- chalcopyrite copper indium disulfide: AM05 (remark: doubtful: it includes the strain energy of another functional's geometry) ΔEf -0.45 eV/atom; vs experiment: formation enthalpy -221.7 kJ/mol
- Y2VRh3 [R-3m]: DFT (PBEsol) ΔEf -0.69 eV/atom